crystal & symmetry & system & method & remark & result & measured \\
\hline
ordered Zr0.2Ti0.8N & No. 166 & - & LAK & - & calculated band gap 0.0 eV & - \\
Pt5Fe & No. 164 & - & WC & - & density of states within about 0.2 eV of the Fermi level 1.258 states/eV per atom; spin polarisation near the Fermi level -0.46 %; largest spin moment on one atom 2.970 μB & - \\
NiCO3 & No. 167 & - & GGA-PBEsol & not the ground state & net magnetic moment 0.4 μB/atom & - \\
Pb3GeSSe7 & - & 2D form, on the lattice of Sn3GeSSe7 & PW91 & - & density of states within about 0.2 eV of the Fermi level 0.435 states/eV per atom & - \\
rock-salt PbSe & Fm-3m & - & GGA-PBE & - & volume 30 Å³/atom & volume = 28.45 Å³/atom (120 K, diffraction) \\
FeCrSTe & No. 156 & - & SevenNet-l3i5 (machine-learned potential) & doubtful: it relaxed to a cell whose proportions differ from the given one's by over 8% & formation energy -0.1 eV/atom & - \\
Sn2NiCu2Ag3 & No. 38 & -1.5% biaxial strain in the (010) plane & LDA & - & density of states within about 0.2 eV of the Fermi level 0.405 states/eV per atom & - \\
Ti3MoSi4 & Pmmm & - & GGA-PBEsol & - & volume 14 Å³/atom & - \\
Zn3LaSi2 & No. 191 & on the lattice of LaAg3Si2 & GGA-PBEsol & - & density of states within about 0.2 eV of the Fermi level 0.491 states/eV per atom & - \\
ordered TlCl0.5I0.5 & No. 123 & - & r²SCAN & - & hole mass (harmonic mean over directions) 0.346 m_e; shear modulus (Hill average) 6.29 GPa; Young's modulus (Hill average) 16.89 GPa; elastic constant C11 26.84 GPa; elastic constant C12 20.83 GPa & - \\
Bi2Sn2Pb4O13 & No. 44 & - & GGA-PBE & - & volume 16 Å³/atom & - \\
Ni3Co3Fe2 & No. 115 & - & GGA-PBE & - & density of states within about 0.2 eV of the Fermi level 0.779 states/eV per atom; spin polarisation near the Fermi level -60.89 %; largest spin moment on one atom 2.789 μB & - \\
K3CuCr2O8 & P-3m1 & - & PET-OMat-S+D3(BJ) (machine-learned potential) & - & volume 15 Å³/atom & - \\
AgCo & No. 187 & - & GGA-PBE & - & net magnetic moment 0.9 μB/atom & - \\
Cu3AgO2 & No. 166 & - & GGA-PBE & - & calculated band gap 0.7 eV & - \\
MgNaSb & No. 129 & - & GGA-PBE & without LO-TO splitting & highest zone-center phonon frequency 274 cm-1 & - \\